Computed values

We ran r2SCAN+rVV10 on GeSe [Cmcm] and found that its magnetic moment per atom is 0.0 μB per atom.

When NiFe₃As₄ [Pm] is calculated with r2SCAN, the magnetic moment per atom is 0.2 μB per atom.

When AlNi₅Fe₂ [I4/mmm] is calculated with r2SCAN, the bulk modulus B_0 is 193 GPa.

We ran G0W0 from r2SCAN, before the exciton on ZnHg₃S₄ [P4̄3m] and found that its one-shot GW bandgap before subtracting the exciton binding energy is 0.93 eV.

We ran r2SCAN on the (11-20) surface of CsBrF6 [R-3] and found that its E_surf is 0.1 J m⁻².

We ran r2SCAN+rVV10 on the HfSbTe (010) surface [Immm] and found that its E_surf is 0.7 J m⁻².

We ran r2SCAN on the Co₃Fe₁₃ (001) surface [P4/mmm] and found that its E_surf is 2.6 J m⁻².

When ZrMn6Ga2Sn4 [P6/mmm] is calculated with r2SCAN+DMFT at 600 K with a fixed double counting, paramagnetic, the band gap of the paramagnetic state from DMFT is 0.0 eV, the largest instantaneous local magnetic moment along one axis from DMFT is 3.20 μB and the maximum persistent local magnetic moment along one axis in the paramagnetic state (DMFT) is 2.83 μB.

When defect chalcopyrite Ga₂HgS₄ is calculated with the RPA on formation and cohesion (on r2SCAN's orbitals), the formation energy E_f at the RPA level is -0.70 eV/atom and the cohesive energy E_coh from ACFDT-RPA is 3.10 eV/atom.

We ran r2SCAN on ZnCo₂Ce [P6₃/mmc] and found that its magnetic moment per atom is 0.0 μB per atom.

We ran the RPA on formation and cohesion (on r2SCAN's orbitals) on K2NiF4-type MnSr₂O₄ (remark: from α-Mn) and found that its formation energy E_f at the RPA level is -2.725 eV/atom.

When H₂S₃ [Fdd2] is calculated with r2SCAN+D4, the V/N is 19 Å^3/atom.

We ran r2SCAN on layered CoLiO₂ (nonmagnetic calculation) and found that its shear modulus is 103 GPa and its Young's modulus E is 255 GPa. Measurements on CoLiO2 (R-3m) find a shear modulus of 80 GPa (pulse-echo ultrasound) and a Young's modulus of 198 GPa (pulse-echo ultrasound).

When ZrZnN₂ [R3̄m] is calculated with HSE06, the calculated direct band gap is 3.47 eV.

When Tl2HgSnTe4 [I-42m] is calculated with HSE06, the magnetic moment per atom is 0.0 μB per atom.

We ran r2SCAN+rVV10 on the GeTe₂ (112̄1) surface [P3̄m1] and found that its work function Φ is 4.9 eV.

When Cu₆Nd₂Ba₄O₁₃ [Fmmm] is calculated with r2SCAN, the D_calc is 6.56 g/cc and the energy relative to competing phases is 3 meV per atom.

When YO(OH) [P21/m] is calculated with r2SCAN, the magnetic moment per atom is 0.0 μB per atom.

We ran HSE06 on wurtzite BP and found that its calculated E_gap is 1.7 eV. Measurements on BP (F-43m) find a band gap of 2.0 eV (300 K).

We ran r2SCAN on the AlCo₂ (102) surface [P4/mmm] and found that its E_surf is 2.4 J m⁻².

We ran r2SCAN on BaY2Si2O7F2 [P-1] and found that its V/N is 13 Å^3/atom. In the lab, it shows a volume of 13.37 Å³/atom (293 K, diffraction).

We ran r2SCAN+rVV10 on K₂ZnCr₄O₁₄·2H₂O [P1̄] and found that its V/N is 13 Å^3/atom. Experiment gives it a volume of 13.58 Å³/atom (diffraction).

We ran r2SCAN on Co2As [Amm2] and found that its bulk modulus B_0 is 171 GPa.

When AlCdLa [C2/m] is calculated with r2SCAN, the enthalpy of formation is -0.5 eV/atom.